In experiments on BaSnO3 (Pm-3m), the volume is 13.87 Å³/atom (diffraction). Calculations on cubic BaSnO3 [Pm-3m] with LAK yield a V/N of 14.5 Å³/atom.
With PET-OMat-S (machine-learned potential), we obtain for trigonal W2MoO9 [P-3m1] (under biaxial strain of +1% in the (0001) plane) a V/N of 14.3 Å³/atom.
Calculations on rhombohedral CdZnAsI [R3m] (under biaxial strain of -2% in the (0001) plane) with DFT-PBEsol yield a V/N of 29.5 Å³/atom.
With DFT-r2SCAN, we obtain for trigonal Ga2InP3 [P3m1] a V/N of 22.0 Å³/atom.
With PET-OMat-S (machine-learned potential), we obtain for trigonal Mg5HgTe6 [P3m1] a V/N of 35.0 Å³/atom.
With MACE-MPA-0 (machine-learned potential), we obtain for monoclinic YLuTa2O8 [P2] (under biaxial strain of +1% in the (001) plane) a V/N of 12.8 Å³/atom.
Experimentally, YAlO3 (P63/mmc) has a volume of 12.34 Å³/atom (diffraction). Calculations on cubic perovskite YAlO3 with SevenNet-0+D3(BJ) (machine-learned potential) yield a V/N of 10.1 Å³/atom.
In the lab, unstrained CdTe (F-43m) shows a volume of 34.01 Å³/atom (diffraction). Calculations on CdTe (under biaxial strain of +2.4% in the (001) plane) with DFT-PBE yield a V/N of 36.8 Å³/atom.
Calculations on Cd2SeTe [R3m] with bond-order (force field) yield a V/N of 30.7 Å³/atom.
Measurements on unstrained CuCl (F-43m) find a volume of 19.90 Å³/atom (diffraction). Calculations on zincblende CuCl (uniaxially strained by -1% along [001]) with PBE+D4 yield a V/N of 19.4 Å³/atom.
With DFT-PBE, we obtain for hexagonal Au6CTe [P-6m2] a V/N of 20.0 Å³/atom.
With SevenNet-0 (machine-learned potential), we obtain for monoclinic YScGa6N8 [C2/m] a V/N of 10.8 Å³/atom.